[HISS] Zn2Sn3O8 (C2/m): atomic volume = 12.2 Å³ per atom
[DFT-r2SCAN] HgMg3Se3Te (P3m1): atomic volume = 28.6 Å³ per atom
[MACE-MPA-0 (machine-learned potential)] MnAu5 (P-62m), at 9 GPa: atomic volume = 16.7 Å³ per atom
[DFT-PBEsol] BaMgLa2O5 (Immm): atomic volume = 15.2 Å³ per atom
[HSEsol] CaIn3 (Pm-3m): atomic volume = 24.9 Å³ per atom
[DFT-r2SCAN] Na2InGaH4 (Amm2), +2.4% uniaxial strain along [001]: atomic volume = 16.4 Å³ per atom
[PET-OMat-S (machine-learned potential)] BaIn2Ga2 (I4/mmm), at 6 GPa: atomic volume = 24.0 Å³ per atom
[r2SCAN+SOC] MgNbPt2 (Cmmm): atomic volume = 15.8 Å³ per atom
[DFT (LDA)] Pt2Al3 (P-3m1): atomic volume = 15.5 Å³ per atom
[DFT-PBEsol] Zn2SeTe (P3m1), at 0.5 GPa: atomic volume = 24.9 Å³ per atom
[DFT-PBEsol] Pb3Si2C3 (Fmm2): atomic volume = 19.2 Å³ per atom
[DFT-PBEsol] baddeleyite-type NbNO (P21/c), +0.5% biaxial strain in the (010) plane: atomic volume = 10.6 Å³ per atom; vs expt.: unstrained NbNO (P21/c): volume = 10.65 Å³/atom (diffraction)
[vdW-DF3-opt1] MgRh3B (Pm-3m): atomic volume = 13.5 Å³ per atom
[rVV10] TiVB4 (P6/mmm): atomic volume = 8.2 Å³ per atom
[DFT-PBEsol] ScTiAu2 (Pmma): atomic volume = 17.7 Å³ per atom
[DFT-r2SCAN] Nb2S5 (C2/m): atomic volume = 30.0 Å³ per atom
[DFT-PBEsol] Pt3HgO6 (Cmmm): atomic volume = 11.8 Å³ per atom
[PET-MAD-S 1.6 (machine-learned potential)] TiNbCSi (Pmm2): atomic volume = 13.9 Å³ per atom
[r2SCAN+SOC] V4MoW3 (Fmmm): atomic volume = 14.5 Å³ per atom
[DFT-PBEsol] Ta2WMo (Fm-3m): atomic volume = 16.4 Å³ per atom
[r2SCAN+SOC] Ta4NbVC3 (P3m1): atomic volume = 13.4 Å³ per atom
[DFT-HSE06] InGa2N2As (P3m1): atomic volume = 16.2 Å³ per atom
[SevenNet-0 (machine-learned potential)] LaRhF6 (R-3): atomic volume = 16.9 Å³ per atom
[MACE-MPA-0 (machine-learned potential)] LuScB2O6 (R-3): atomic volume = 10.8 Å³ per atom